Formula & Space group & Case & Theory & Remark & Result & experiment \\
\hline
LaBiFe2O6 & R3 & +1.6% biaxial strain in the (0001) plane, other dimensions held & HSE & - & magnetic moment 1.00 μB/atom & - \\
cubic Cu₂NiAg & F4̄3m & - & GGA-PBE & - & volume 13.2 Å³/atom & - \\
orthorhombic In₂GaP₂As & Imm2 & - & GGA-PBE & - & transverse speed of sound in a polycrystal 2.686 km/s; elastic Debye temperature 301.4 K & - \\
rhombohedral Mn₂FeTe₃ & R3̄c & +3% biaxial strain in the (0001) plane, other dimensions held & GGA-PBEsol & - & largest spin moment on one atom 3.290 μB; mean in-plane stress, positive in tension 3.303 GPa & - \\
KScPb2O6 & Amm2 & - & r²SCAN & doubtful & density of states within about 0.2 eV of the Fermi level 0.069 states/eV per atom & - \\
rhombohedral ordered Mg₀.₅Zn₀.₅O & R3̄m & +1% biaxial strain in the (0001) plane & GGA-PBEsol & - & volume 9.7 Å³/atom & - \\
trigonal In₅AlN₆ & P3m1 & - & PET-MAD-S 1.6 (machine-learned potential) & - & volume 14.7 Å³/atom & - \\
monoclinic MoSTe & Pm & - & rev-vdW-DF2 & - & calculated band gap 0.38 eV & - \\
orthorhombic ordered Hf₀.₂₅Zr₀.₇₅O₂ & Pmm2 & +1% biaxial strain in the (001) plane & GGA-PBE & doubtful & hole mass (harmonic mean over directions) 1.484 m_e & - \\
rhombohedral ordered Sc₀.₆In₀.₂Al₀.₂N & R3m & +2% uniaxial strain along [1-100], other dimensions held & PET-OMat-S (machine-learned potential) & - & energy relative to the unstrained cell 5.054 meV/atom; uniaxial stress, positive in tension 7.073 GPa & - \\
zinc-blende InP & F-43m & +0.5% biaxial strain in the (001) plane & GW (G0W0@PBE) & - & calculated band gap 0.96 eV & unstrained InP (F-43m): band gap = 1.35 eV (300 K) \\
gallium arsenide & - & -1.6% biaxial strain in the (001) plane & PET-OMat-S (machine-learned potential) & - & volume 23.4 Å³/atom & unstrained GaAs (F-43m): volume = 22.59 Å³/atom (diffraction) \\
rhombohedral BaAl₂TiO₆ & R32 & - & MACE-MPA-0 (machine-learned potential) & without LO-TO splitting & highest zone-center phonon 769 cm-1 & - \\
cubic Ca₂FeI₆ & Fm3̄m & - & SevenNet-l3i5 (machine-learned potential) & - & lowest optical phonon at the zone centre (negative if imaginary) -123.0 cm⁻¹ & - \\
rhombohedral ordered InP₀.₆₂₅As₀.₂₅Sb₀.₁₂₅ & R3m & - & vdW-DF-C09 & - & formation energy -0.13 eV/atom & - \\
monoclinic AgCuPdSn & Pm & - & r²SCAN & - & volume 16.3 Å³/atom & - \\
cubic nickel disilicide & Fm3̄m & - & GGA-PBE & - & lattice constant a 5.443 Å; density 4.730 g/cm³; mean distance to the nearest neighbour 2.357 Å & a = 5.41 Å (C1 (CaF2 type)), density = 4.84 g/cm³ (C1 (CaF2 type)) \\
CuSiSb2 & P4/mmm & - & GGA-PBE & doubtful & density of states within about 0.2 eV of the Fermi level 0.483 states/eV per atom; mean Fermi velocity 10.03 10⁵ m/s & - \\
t-selenium & - & +1.6% biaxial strain in the (0001) plane & PBE+D3(BJ) & - & strain normal to the (0001) plane -0.854 % & - \\
hexagonal AlCu & P6̄m2 & +2.4% biaxial strain in the (0001) plane & r²SCAN & - & volume 13.7 Å³/atom & unstrained AlCu (C2/m): volume = 14.03 Å³/atom (diffraction) \\
MgZnAsCl & - & free-standing 2D crystal, +1% biaxial strain in its plane & HSE & doubtful & ionization potential 5.19 eV & - \\
cubic Mo₂Co & Fm3̄m & - & EAM (force field) & doubtful: the cell is unstable against strain in DFT & shear modulus (Hill average) 37.45 GPa; Young's modulus (Hill average) 104.2 GPa; elastic constant C11 218.8 GPa; elastic constant C12 130.6 GPa; elastic constant C44 33.57 GPa; Poisson's ratio (Hill average) 0.392 & - \\
orthorhombic FeCoPtNi & Pmmm & +1% biaxial strain in the (001) plane & LDA & - & magnetic moment 1.36 μB/atom & unstrained Fe0.25Co0.25Ni0.25Pt0.25 (alloy, Fm-3m): saturation moment per atom = 1.464 μB (magnetization isotherm at 50 K) \\
monoclinic GeSi₂O₆ & C2 & +2% uniaxial strain along [001], other dimensions held & GGA-PBE & - & mean distance to the nearest neighbour 1.646 Å; shortest distance from Ge to its first shell of neighbours 1.756 Å; longest distance from Ge to its first shell of neighbours 1.758 Å & - \\
monoclinic TiRuO₄ & P2₁/c & - & GGA-PBEsol & doubtful: it includes the strain energy of another functional's geometry & formation energy -1.93 eV/atom & - \\
NaH2AlCO5 & Imma & - & PBE+D3(BJ) & - & formation energy -1.85 eV/atom & formation enthalpy = -1964 kJ/mol (dawsonite, 298.15 K) \\
trigonal Sc₂YN₃ & P3̄m1 & - & SevenNet-l3i5 (machine-learned potential) & - & elastic constant C44 119.6 GPa; Poisson's ratio (Hill average) 0.218; longitudinal speed of sound in a polycrystal 8.337 km/s; transverse speed of sound in a polycrystal 5.006 km/s; elastic Debye temperature 708.1 K & - \\
orthorhombic CoAgSi₂ & Pmn2₁ & on the lattice of CoCuSi2 & GGA-PBEsol & - & density of states within about 0.2 eV of the Fermi level 0.337 states/eV per atom & - \\
trigonal Ti₄Ru₂CN & P3̄m1 & on the lattice of Ti4Mo2CN & GGA-PBE & - & density of states within about 0.2 eV of the Fermi level 0.690 states/eV per atom & - \\
orthorhombic tantalum pentoxide & Cmmm & +1% biaxial strain in the (001) plane & GGA-PBEsol & - & lattice constant a 3.884 Å; lattice constant b 13.15 Å; lattice constant c 3.861 Å; density 7.443 g/cm³; mean distance to the nearest neighbour 1.949 Å; shortest distance from Ta to its first shell of neighbours 1.921 Å & unstrained Ta2O5 (phase not stated): density = 8.2 g/cm³ (printed as specific gravity) \\
tetragonal perovskite lead titanate & - & +0.8% biaxial strain in the (001) plane & LDA & - & energy relative to the unstrained cell 1.299 meV/atom; mean in-plane stress, positive in tension 2.260 GPa & - \\
monoclinic FeAl₂B₆ & C2/m & - & r²SCAN & - & density of states within about 0.2 eV of the Fermi level 0.163 states/eV per atom; spin polarisation near the Fermi level -4.76 %; largest spin moment on one atom 2.502 μB & - \\